## Ni5AgSn2 (Amm2, no. 38)
DFT (PBEsol) results
volumetric mass density: 9.952 g/cm³
mean nearest-neighbour distance: 2.569 Å
lattice parameter a: 4.297 Å
unit cell dimension b: 5.449 Å
cell parameter along the c axis: 9.105 Å
mean distance between the silver site and the 12 closest atoms: 2.676 Å

## BiTe (P-3m1)
PBE+D3 results
ΔEf: -0.24 eV/atom
measured: formation enthalpy = -34 kJ/mol (298 K, EMF of concentration cells)

## ordered In0.5Ga0.25Al0.25P (P3m1, no. 156)
PET-OMat-S (machine-learned potential) results
K0: 67 GPa

## Mg2Cu5 (I4/mmm)
optB88-vdW results
remark: doubtful: it includes the strain energy of another functional's geometry
ΔEf: -0.06 eV/atom

## PbGeSi4N8 (I-4)
DFT (PBE) results
volume per atom: 11.3 A^3/atom

## MgSnSSe (P-6m2)
DFT (r2SCAN) results
theoretical energy gap: 0.81 eV

## MgPbO2 (P4/nmm), +1.6% uniaxial strain along [001], other dimensions held
DFT (PBEsol) results
mean nearest-neighbour distance: 2.155 Å
smallest first-neighbour distance of magnesium: 1.991 Å
longest Mg bond length in the first coordination shell: 1.991 Å

## sulvanite Cu3NbS4
DFT (PBEsol) results
remark: without LO-TO splitting
top zone-centre optical mode: 433 cm-1
measured: highest zone-centre phonon = 440 cm⁻¹ (infrared reflectivity)